Simulation summary

Calculations on XeF2 (I4/mmm, #139) (external pressure of 4 GPa) with HSE06+D3 yield a volume per atom of 18.3 A^3/atom.

Calculations on β-SrSi2 (I41/amd, #141) with DFT-r2SCAN yield a volume per atom of 22.8 A^3/atom. As measured, SrSi2 (I41/amd) has a volume of 22.63 Å³/atom (diffraction).

Calculations on C12H10Cl2HgN2O4 (P-1) with r2SCAN+D3(BJ) yield a volume per atom of 11.0 A^3/atom. In experiments on it, the volume is 11.63 Å³/atom (298 K, diffraction).

With PET-MAD-S 1.6 (machine-learned potential), we obtain for Co2TiZr2Si3 (Cmc21, #36) (biaxially strained by -1% in the (001) plane) a volume per atom of 14.6 A^3/atom.